Volume: theory against experiment

MoO2(HPO4)·H2O (P21/m)
- expt.: 11.65 Å³/atom (diffraction)
- calculated, r2SCAN+D4: 11.56 Å³/atom
- calculated, r2SCAN+rVV10: 11.46 Å³/atom

VCoSi (Pnma)
- expt.: 12.23 Å³/atom (293 K, diffraction)
- calculated, r2SCAN: 11.77 Å³/atom
- calculated, PBE: 12.04 Å³/atom
- calculated, PBEsol: 11.67 Å³/atom

CaBPO5 (P3121)
- expt.: 10.65 Å³/atom (diffraction)
- calculated, SevenNet-l3i5 (machine-learned potential): 11 Å³/atom
- calculated, PBEsol: 10.63 Å³/atom
- calculated, r2SCAN: 10.64 Å³/atom

Rb2AgNbSe4 (Fddd)
- expt.: 32.20 Å³/atom (diffraction)
- calculated, r2SCAN: 33.05 Å³/atom
- calculated, r2SCAN+rVV10: 31.6 Å³/atom
- calculated, PBE: 34.31 Å³/atom